DFT results

Task: estimate the HSE06 result for La₂NiS₄ in Fmmm.
Answer: maximum local spin moment 1.365 μ_B

Task: estimate the AM05+U result for RbFeO₆I in P312 (pressure: 20 GPa).
Answer: maximum local spin moment 3.791 μ_B

Q: What does PBEsol give for EuAgTeF in P4/nmm (lattice fixed to that of EuAgSeF)?
A: The maximum local spin moment is 6.608 μ_B.

Q: What does PBEsol give for MgCrF₅ in C2/c (lattice fixed to that of MnCrF₅)?
A: The maximum local spin moment is 2.803 μ_B.

Task: estimate the HISS result for Nb₂MnFeIr₂Al₂ in P4̄m2 (under biaxial strain of +1.5% in the (001) plane, other dimensions fixed) (remark: doubtful: the cells may be in different spin or electronic states, so their differences needn't come from the stated change).
Answer: maximum local spin moment 2.842 μ_B

Task: estimate the PBEsol+SOC result for Pr₂Zr₂O₅S₂ in I4/mmm.
Answer: maximum local spin moment 1.857 μ_B and largest magnitude of the atomic orbital moment μ_L 1.886 μ_B

Q: What does Hartree-Fock give for cubic perovskite TlNiF₃ (under biaxial strain of +2% in the (110) plane, other dimensions fixed) (remark: doubtful: the result may have an error that comes from the set-up or the analysis)?
A: The maximum local spin moment is 1.923 μ_B.

Task: estimate the r2SCAN result for NaLi₂MoO₄ in I4̄2m.
Answer: maximum local spin moment 0.737 μ_B

Task: estimate the WC result for Cu₂MnGeS₄ in I4̄2m.
Answer: maximum local spin moment 4.353 μ_B
As measured, Cu2MnGeS4 (Pmn21) has an ordered moment of 4.3 μB (for Mn, neutron diffraction).

Q: What does r2SCAN give for VTe in Cmcm (+2.4% uniaxial strain along [100], other dimensions held)?
A: The maximum local spin moment is 2.301 μ_B.

Q: What does HSE06 give for Li₂UTe₃ in C2/m?
A: The maximum local spin moment is 2.029 μ_B.

Q: What does r2SCAN give for Fe2As2N3Br3 in P1?
A: The maximum local spin moment is 3.483 μ_B.

Task: estimate the r2SCAN result for Ni4SnSiO8 in F-43m (spins parallel).
Answer: maximum local spin moment 1.657 μ_B

Task: estimate the PBEsol+U result for KNaMnCl₆ in C2 (120° spin-spiral state).
Answer: maximum local spin moment 3.387 μ_B

Task: estimate the ωB97X result for SrV₂MoO₈ in C2/m (-2.25% (010) biaxial strain).
Answer: maximum local spin moment 1.606 μ_B

Q: What does HISS give for NpBr₄ in I4₁/amd?
A: The maximum local spin moment is 2.975 μ_B.

Task: estimate the TASK result for FeCo₂B in Pnma (+1% (100) biaxial strain) (remark: doubtful: the run may have ended in a false, metastable or unconverged electronic or spin state).
Answer: maximum local spin moment 2.857 μ_B

Q: What does HSE06 give for CuAgBiF₈ in Cm (ε_[100] = -1.5%, uniaxial)?
A: The maximum local spin moment is 0.810 μ_B.

Task: estimate the PBEsol result for FeCuAl in P4/nmm (parallel magnetic moments).
Answer: maximum local spin moment 1.959 μ_B, D(E) averaged from about 0.4 eV below to about 0.4 eV above E_F 0.522 states/eV per atom and spin polarization around the Fermi energy -1.77 %

Task: estimate the v2-sregTM result for Lu₂CoCuO₆ in R3̄ (lattice fixed to that of La₂CoCuO₆).
Answer: maximum local spin moment 0.739 μ_B

Task: estimate the PBEsol result for Cu₂MnGa in Fm3̄m (parallel magnetic moments).
Answer: maximum local spin moment 3.266 μ_B, D(E) averaged from about 0.4 eV below to about 0.4 eV above E_F 0.366 states/eV per atom and spin polarization around the Fermi energy -6.77 %

Task: estimate the r2SCAN result for GdVO4 in I41/amd (+1.5% uniaxial strain along [110], other dimensions held).
Answer: maximum local spin moment 6.751 μ_B

Task: estimate the DD-r²SCANH result for CsScMnBr₆ in P312.
Answer: maximum local spin moment 4.625 μ_B

Q: What does HISS give for LaGdO3 in P2/c?
A: The maximum local spin moment is 6.918 μ_B.

Task: estimate the r2SCAN result for InZnVF₆ in P312 (FM).
Answer: maximum local spin moment 1.909 μ_B

Q: What does HSE06 give for RuCuC₅N₆O in I4mm?
A: The maximum local spin moment is 0.771 μ_B and the median of the energy distribution of optical transitions is 9.316 eV.

Q: What does HSE06 give for Mg3ZnV2O8 in R-3m (+1.2% uniaxial strain along [0001])?
A: The maximum local spin moment is 1.095 μ_B.

Q: What does HSE06 give for CrSCl in Pmmn (-1% (001) biaxial strain)?
A: The maximum local spin moment is 2.818 μ_B.

Task: estimate the PBEsol result for NiMoO₄ in Cmcm (+−+− spin arrangement).
Answer: maximum local spin moment 1.468 μ_B and relative energy E_rel (ferromagnetic start = 0) -27.23 meV per Ni atom
When NiMoO4 (C2/m) is measured, the ordered moment is 1.62 μB (for Ni, 1.5 K, neutron powder diffraction).

Task: estimate the r²SCAN50 result for Cs₂InCrBr₆ in Fm3̄m (remark: not the ground state).
Answer: maximum local spin moment 3.159 μ_B

Q: What does PBEsol+SOC give for YCuF₆ in R3̄m?
A: The maximum local spin moment is 1.064 μ_B and the largest magnitude of the atomic orbital moment μ_L is 0.085 μ_B.

Q: What does r²SCAN+rVV10 give for Sr₂MnWO₆ in P2₁/c (+2.4% (100) biaxial strain) (remark: not the ground state)?
A: The maximum local spin moment is 4.335 μ_B, the E_strain is 11.03 meV/atom and the average in-plane stress (σ_xx + σ_yy)/2 (tensile > 0) is 5.676 GPa.
Measurements on unstrained Sr2MnWO6 (P21/c) find an ordered moment of 4.54 μB (for Mn, 2.4 K, neutron powder diffraction).